Simulation summary

compound, symmetry, system, method, remark, result, lab value
cubic BiGaO3, -, -, MACE-MPA-0+D3(BJ) (machine-learned potential), -, longitudinal speed of sound in a polycrystal 5.728 km/s; transverse speed of sound in a polycrystal 3.020 km/s; elastic Debye temperature 443.3 K, -
gamma-HMnO2, P21/c, at 16 GPa, PBE+U, -, hole mass (harmonic mean over directions) 2.476 m_e; largest spin moment on one atom 3.774 μB, -
Li2NbAsO6, R3, -, PBEsol, -, volume 10.3 Å³/atom, -
alpha-As, -, uniaxially strained by -2.4% along [1-100], PBE+D3(BJ), without LO-TO splitting, highest zone-center phonon frequency 242 cm-1, "unstrained As (A7, R-3m): highest zone-centre phonon = 257 cm⁻¹ (A1g mode, approximate, Raman spectroscopy)"
Tm2NiAu4In4, P4/mmm, -, PBE, -, formation energy -0.34 eV/atom, -
Cs2ZnF4, I4/mmm, at 2 GPa, HSE06@PBE, -, calculated smallest direct gap 8.039 eV, -
NiPtAsI, P3m1, -, PBE, -, density of states within about 0.2 eV of the Fermi level 0.634 states/eV per atom; mean Fermi velocity 3.303 10⁵ m/s, -
B2 AlRu, Pm-3m, -, PBE, -, bulk modulus 203 GPa, "bulk modulus = 208 GPa (polycrystal, experimental column of Table 8)"
HfSiC2, P3m1, -, r2SCAN, -, formation energy 0.27 eV/atom, -
NbVN2, Pmm2, -, PBE, -, density of states within about 0.2 eV of the Fermi level 0.136 states/eV per atom, -
GeBiInTe4, -, nanosheet, PET-OMat-S (machine-learned potential), without LO-TO splitting, highest zone-center phonon frequency 153 cm-1, -
SrBaHf2O6, P4/mmm, -0.8% biaxial strain in the (110) plane, CHGNet 0.3.0 (machine-learned potential), -, "energy relative to the unstrained cell 1.586 meV/atom; mean in-plane stress, positive in tension -2.221 GPa", -
Pb2HfTiO6, P4/mmm, -, PBE, -, hole mass (harmonic mean over directions) 0.423 m_e, -
La2MnAlO6, P4/mmm, at 8 GPa, SevenNet-0 (machine-learned potential), -, volume 11.2 Å³/atom, -
Si3Ge3N8, P-6, -, r2SCAN, doubtful, hole mass (harmonic mean over directions) 4.432 m_e, -
Ru5Rh3, Im-3m, -, PBEsol, -, spin polarisation near the Fermi level -5.59 %; largest spin moment on one atom 0.489 μB, -
HfZr3O8, P-4m2, -0.8% isotropic strain within the (001) plane, PBE, -, lattice constant a 3.581 Å; lattice constant c 10.55 Å; density 7.123 g/cm³; mean distance to the nearest neighbour 2.066 Å; shortest distance from Zr to its first shell of neighbours 2.065 Å; longest distance from Zr to its first shell of neighbours 2.067 Å, -
SnSi5C3Ge3, P3m1, -, PBE, doubtful: it includes the strain energy of another functional's geometry, formation energy 0.17 eV/atom, -
W4Se7Te, Cm, -, GFN1-xTB (tight binding), doubtful, mean electron effective mass 0.57 m_e, -
Li3V2CrO6, C2/m, -, PBE+U, -, formation energy -2.47 eV/atom, -
TiTaC2, P4/mmm, -, r²SCAN+rVV10, -, density of states within about 0.2 eV of the Fermi level 0.279 states/eV per atom; mean Fermi velocity 7.240 10⁵ m/s, -
Pd, -, -, PBEsol, -, bulk modulus 205 GPa, "bulk modulus = 180.8 GPa (298 K, isothermal)"
SnSi2S6, C2, -, HSE06@PBE, -, calculated smallest direct gap 2.573 eV, -
Cu6P3As, R-3m, -, PBEsol, doubtful, density 5.869 g/cm³, -